Simulation summary

Formula  Symmetry  Case  Theory  Remark  Result  experiment
BiSb5Se3Te6  Cm  free-standing 2D crystal, 1L  PBE+D3(BJ)  -  mean nearest-neighbour distance 2.976 Å; geometric thickness (center to center of the outermost atoms) 7.163 Å; unit-cell parameter a 4.173 Å; lattice parameter b 21.70 Å  -
La4SeSO12  C2  -  PBE+D3  doubtful: it includes the strain energy of another functional's geometry  enthalpy of mixing ΔH_mix from the C2/c end members La2SO6 and La2SeO6 2.363 meV per atom  -
ordered WS0.5Se1.5  P-6m2  neutral Se_S, calculated in a cell of 36 atoms  DFT-LDA  -  calculated largest gap near EF 0.670 eV; calculated HOMO-LUMO gap 0.670 eV  -
FeNi2  I4/mmm  -  EAM (force field)  -  GH 64.89 GPa; Young's modulus (Voigt–Reuss–Hill average) 170.6 GPa; elastic stiffness coefficient c11 273.9 GPa; elastic stiffness coefficient c12 51.75 GPa; elastic stiffness coefficient c13 136.8 GPa; elastic stiffness coefficient c33 181.3 GPa  -
Cs2AlGaS4  C2  -  r²SCAN  -  volume per atom 31.4 Å^3/atom  -
HfZr2N3  P-3m1  Nb_Zr (site 2 of 3), doped with 25% niobium  GGA-PBEsol  -  density of electronic states g(E) within roughly 0.4 eV on either side of the Fermi level 0.329 states/eV per atom  -
SbBr3  C2/m  -  PBE+D3(BJ)  -  average spacing between adjacent layers 6.422 Å  -
Na4SiGeO6  Cm  neutral V_Na (site 2 of 4), calculated in a cell of 24 atoms  revPBE  -  calculated largest gap near EF 3.902 eV; calculated HOMO-LUMO gap 0.000 eV  -
Fe2PtPd(110) slab  Pmmm  6.5 Å thin film  GGA-PBEsol  -  work function 5.01 eV  -
AuCu3-type LaPd3(111) slab  -  7.2 Å thin film  GGA-PBEsol  -  work function 3.71 eV  -
YScTa2O8  P2  -  SevenNet-0 (machine-learned potential)  -  formation enthalpy -3.26 eV atom⁻¹  -
WSiGe(010) slab  Pmmn  4.0 Å thin film  GGA-PBE  -  mean nearest-neighbour distance 2.584 Å; film thickness measured between the outermost atomic centers 2.768 Å; minimum nearest-neighbour distance 2.425 Å  -
Ti2Sn2AsSe7  P3m1  large pair separation  PBE+D3(BJ)  -  unit-cell parameter a 7.345 Å; cell length c 11.72 Å; d_min(As–As) 5.569 Å  -
Heusler LuCu2In  -  -  GGA-PBEsol  -  crystallographic density Dx 10.30 g/cc; mean nearest-neighbour distance 2.795 Å; unit-cell parameter a 6.454 Å; mean bond length at the Cu site for 8-fold coordination 2.795 Å  a = 6.509 Å (MnCu2Al type)
Ag5CuGe2  Pmm2  Zn_Ge (site 1 of 2), doped with 12.5% zinc  vdW-DF  -  density of electronic states g(E) within roughly 0.4 eV on either side of the Fermi level 0.290 states/eV per atom  -
B2 ScAl  -  Pd_Al, 1/16 substitution  r²SCAN  -  energy of substitution -0.68 eV  -
NaYS2  R-3m  (11-20) surface, 4.0 Å film  BLYP  -  calculated bandgap energy 3.13 eV  NaYS2 (R-3m): band gap = 4.01 eV (doped, band edge in photoluminescence excitation)
Sc3Ga2N5  I4/mmm  (110) surface, 8.8 Å film  GGA-PBEsol  -  electron affinity 3.25 eV  -
Bi3SbSe2Te4  -  neutral V_Te (next to 1 Bi and 2 Sb) in a sheet, calculated in a cell of 20 atoms  GGA-PBEsol  -  geometric thickness (center to center of the outermost atoms) 7.278 Å; avg. 1NN radial relaxation around the defect (+ outward, − inward) -0.071 Å; largest displacement magnitude among host-lattice atoms 0.216 Å  -
In3GaO6  R3  Ti substituting for Ga, 1 in 4  GGA-PBE  -  energy of substitution -3.07 eV  -
TaVTi2O8  Immm  -  BLYP  -  density of electronic states g(E) within roughly 0.4 eV on either side of the Fermi level 0.321 states/eV per atom; degree of spin polarisation around EF 86.61 %; largest local spin magnetic moment μ_spin 1.649 μ_B; enthalpy of mixing ΔH_mix from the Cmmm end members TaTiO4 and VTiO4 -65.77 meV per atom  -
ZrSSe  -  Sb_S in a sheet, 1/12 substitution  r²SCAN  doubtful  energy of substitution 3.36 eV  -
InGa2Al2As5  R3m  (11-20) surface, 8.1 Å film  PET-MAD-S 1.6 (machine-learned potential)  -  surface energy 0.69 J/m^2  -
Al4PAs2Sb  Cm  -  HSE  -  calculated minimum direct band gap 1.702 eV  -